Simulation summary

Task: estimate the GGA-PBE result for W4Ni3 (space group Fmm2).
Answer: D(E) averaged from about 0.4 eV below to about 0.4 eV above EF 0.834 states/eV per atom

Task: estimate the optB88-vdW result for Pt6GeGaSi (space group P-6, no. 174).
Answer: D(E) averaged from about 0.4 eV below to about 0.4 eV above EF 0.387 states/eV per atom

Task: estimate the GGA-PBE result for the Pd_Pt defect in PtAsCu6 (space group Fm-3m, no. 225) (1/4 substitution).
Answer: D(E) averaged from about 0.4 eV below to about 0.4 eV above EF 0.342 states/eV per atom

Q: What does GGA-PBEsol give for the Co_Pd defect in LiPdGa2 (space group Fm-3m, no. 225) (1/8 substitution)?
A: The D(E) averaged from about 0.4 eV below to about 0.4 eV above EF is 0.269 states/eV per atom.

Task: estimate the optB88-vdW result for the Br_Se defect (site 2 of 3) in SnPt2Se6 (space group P-3m1, no. 164) (1/24 substitution).
Answer: D(E) averaged from about 0.4 eV below to about 0.4 eV above EF 0.238 states/eV per atom

Q: What does r2SCAN+D3(BJ) give for the Sn_Se⁰ defect (next to 3 Sn) in ordered Sn0.5Ge0.5Se2 (space group P-3m1, no. 164) (24 atoms per supercell)?
A: The D(E) averaged from about 0.4 eV below to about 0.4 eV above EF is 0.327 states/eV per atom.

In experiments on Ni (Fm-3m), the ordered moment is 0.6 μB (for Ni, reduced to saturation at 0 K).
Task: estimate the GGA-PBE result for Ni (space group Fm-3m, no. 225).
Answer: D(E) averaged from about 0.4 eV below to about 0.4 eV above EF 1.535 states/eV per atom and maximum atom-resolved spin moment 0.657 μ_B

Q: What does r2SCAN meta-GGA give for the Ni_Se⁰ defect in NiSbSe (space group P213, no. 198) (24 atoms per supercell)?
A: The D(E) averaged from about 0.4 eV below to about 0.4 eV above EF is 0.523 states/eV per atom.

Q: What does GGA-PBEsol give for the Ga_Sn defect (8-fold site) in Ba5Sn3 (space group Fmmm, no. 69) (1/12 substitution)?
A: The D(E) averaged from about 0.4 eV below to about 0.4 eV above EF is 0.727 states/eV per atom.

Q: What does GGA-PBEsol give for AuAg9In2 (space group P4/mmm, no. 123) (remark: doubtful)?
A: The D(E) averaged from about 0.4 eV below to about 0.4 eV above EF is 0.261 states/eV per atom.

Q: What does DFT-LDA give for the Va_Mo⁰ defect (site 2 of 3) in Mo3ReS8 (space group Pmm2, no. 25) (24 atoms per supercell)?
A: The D(E) averaged from about 0.4 eV below to about 0.4 eV above EF is 0.366 states/eV per atom.

Task: estimate the r2SCAN meta-GGA result for δ-Ni2Si.
Answer: D(E) averaged from about 0.4 eV below to about 0.4 eV above EF 0.402 states/eV per atom

Task: estimate the GGA-PBE result for CoTe (space group P63/mmc, no. 194) (remark: doubtful: the average over energy may be far from the value at the Fermi level itself, and can even change the other way).
Answer: D(E) averaged from about 0.4 eV below to about 0.4 eV above EF 0.856 states/eV per atom

Q: What does GFN1-xTB (tight binding) give for the S_i⁰ defect in TiMo3S8 (space group P-6m2, no. 187) (36 atoms per supercell)?
A: The D(E) averaged from about 0.4 eV below to about 0.4 eV above EF is 0.267 states/eV per atom.

Task: estimate the GGA-PBE result for a neutral C-on-Ge antisite in Si2CGe (space group R3m) (28-atom cell).
Answer: D(E) averaged from about 0.4 eV below to about 0.4 eV above EF 0.202 states/eV per atom

In experiments on Ir (Fm-3m), the product of resistivity and mean free path is 3.8 10⁻¹⁶ Ω m² (film, 295 K, by Fuchs' model, Fuchs-Sondheimer fit of resistivity against thickness).
Task: estimate the GGA-PBE result for Ir (space group Cmcm).
Answer: D(E) averaged from about 0.4 eV below to about 0.4 eV above EF 1.249 states/eV per atom, ħω_p (directional average) 9.143 eV and orientation-averaged ρλ product 3.872 10⁻¹⁶ Ω m²

Q: What does r2SCAN meta-GGA give for the Ta_Nb defect in a sheet of NbWS2Te2 (25% Ta doping)?
A: The D(E) averaged from about 0.4 eV below to about 0.4 eV above EF is 0.544 states/eV per atom.

Task: estimate the MS2 result for TiTaNbC3 (space group P3m1, no. 156).
Answer: D(E) averaged from about 0.4 eV below to about 0.4 eV above EF 0.319 states/eV per atom

Task: estimate the GGA-PBE result for L10 AgPd (space group P4/mmm, no. 123).
Answer: D(E) averaged from about 0.4 eV below to about 0.4 eV above EF 0.569 states/eV per atom, G_Hill 39.19 GPa, Young's modulus E in the Hill approximation 106.5 GPa, ω_max(Γ) of the simulation cell 186.0 cm⁻¹, mixing energy relative to Ag and Pd in the Fm-3m structure -40.44 meV atom⁻¹ and Poisson's ratio νH in the Hill approximation 0.359

Q: What does r2SCAN meta-GGA give for ordered W0.25Mo0.75N (space group P-3m1, no. 164)?
A: The D(E) averaged from about 0.4 eV below to about 0.4 eV above EF is 0.375 states/eV per atom.

Q: What does GGA-PBEsol give for the Sn_Bi defect (next to 3 Ag, 1 Cu and 10 Li) in Li4AgCuBi2 (space group R3m, no. 160) (12.5% Sn doping)?
A: The D(E) averaged from about 0.4 eV below to about 0.4 eV above EF is 0.090 states/eV per atom.

Q: What does r2SCAN meta-GGA give for a neutral Nb-on-Si antisite (site 2 of 2) in NbTaTi2Si4 (space group Pmmm) (32-atom cell)?
A: The D(E) averaged from about 0.4 eV below to about 0.4 eV above EF is 0.529 states/eV per atom.

Task: estimate the GGA-PBEsol result for the Si_Ge defect in YAl2Ge2 (space group P-3m1, no. 164) (1/12 substitution).
Answer: D(E) averaged from about 0.4 eV below to about 0.4 eV above EF 0.309 states/eV per atom

Q: What does RPBE give for a sheet of NbW2S3Se3?
A: The D(E) averaged from about 0.4 eV below to about 0.4 eV above EF is 0.360 states/eV per atom.